r²SCAN+rVV10 predicts that PdTeO₃ (P2₁/m, no. 11) (+1% isotropic strain within the (001) plane) has a longest distance from Te to its first shell of neighbours of 1.961 Å and a strain normal to the (001) plane of -0.852 %.
r2SCAN gives LaAlSeS (Pm, no. 6) (remark: doubtful: the cell and its end members may not have kept one structure) an energy of mixing from LaAlSe2 and LaAlS2 in the Pmn21 structure of 11.01 meV/atom.
r2SCAN predicts that CrB-type YSi (Cmcm) (+0.8% uniaxial strain along [100]) has a lowest optical phonon at the zone centre (negative if imaginary) of 150.4 cm⁻¹.
HSE06 predicts that Cu2CdSiSe4 (Pmn21) (+4.5% shear strain between [100] and [001]) (remark: without LO-TO splitting) has a highest zone-center phonon frequency of 429 cm⁻¹.
HSE12s gives Y₂CrN (R-3m, no. 166) (+3% isotropic strain within the (0001) plane) a density of states within about 0.2 eV of the Fermi level of 0.316 states/eV per atom, a spin polarisation near the Fermi level of 9.19 %, a largest spin moment on one atom of 4.485 μB, an energy relative to the unstrained cell of 21.84 meV/atom and a mean in-plane stress, positive in tension of 5.426 GPa.
SCAN predicts that Rb₂Na₂SeTe (P4mm, no. 99) has a mean electron effective mass of 0.25 electron masses.
PET-OMat-S (machine-learned potential) predicts that AuNi₂In (I-4m2, no. 119) has a shear modulus (Hill average) of 27.54 GPa, a Young's modulus (Hill average) of 77.44 GPa, an elastic constant C11 of 156.7 GPa, an elastic constant C12 of 141.6 GPa, an elastic constant C13 of 116.6 GPa and an elastic constant C33 of 171.8 GPa.
BEEF-vdW gives WMo₂STe₅ (Cm, no. 8) a mean electron effective mass of 0.69 electron masses.
MACE-MPA-0 (machine-learned potential) gives TiAu₂ (I4/mmm, no. 139) (+2.4% biaxial (100) strain at constant perpendicular cell length) (remark: without LO-TO splitting) a highest zone-center phonon frequency of 179 cm⁻¹.
HSE06 predicts that Mo₄Ru₃Al (P4/mmm, no. 123) (constrained to the Ta₄Ru₃Al lattice) has a density of states within about 0.2 eV of the Fermi level of 0.602 states/eV per atom.
PBEsol predicts that LiBa2TiO6 (Fm-3m) has a spin polarisation near the Fermi level of -99.09 %, a shear modulus (Hill average) of 24.90 GPa, a Young's modulus (Hill average) of 68.27 GPa, an elastic constant C11 of 121.9 GPa, an elastic constant C12 of 71.60 GPa and an elastic constant C44 of 24.72 GPa.
LDA predicts that FeB (Cmcm) has a density of states within about 0.2 eV of the Fermi level of 0.814 states/eV per atom, a mean Fermi velocity of 2.712 10⁵ m/s, a spin polarisation near the Fermi level of -46.51 % and a largest spin moment on one atom of 1.396 μB. Experiment gives FeB (Pnma) an ordered moment of 1.1 μB (for Fe, 4 K, magnetisation).
PET-OMAD-S (machine-learned potential) predicts that MgHg₂Zn₂Te₅ (Imm2, no. 44) has a shear modulus (Hill average) of 14.74 GPa, a Young's modulus (Hill average) of 39.61 GPa, a Poisson's ratio (Hill average) of 0.344, a longitudinal speed of sound in a polycrystal of 3.140 km/s, a transverse speed of sound in a polycrystal of 1.533 km/s and an elastic Debye temperature of 162.2 K.
r2SCAN predicts that K₂Rb₂SeTe (R3m, no. 160) (remark: doubtful) has a hole mass (harmonic mean over directions) of 2.745 m_e.
r2SCAN gives SnGe4 (Imma) (-1.2% biaxial strain in the (100) plane) a longest distance from Sn to its first shell of neighbours of 2.604 Å and a strain normal to the (100) plane of 0.679 %.
WC gives CsRbSn₂O₃ (R-3m, no. 166) a hole mass (harmonic mean over directions) of 0.228 m_e.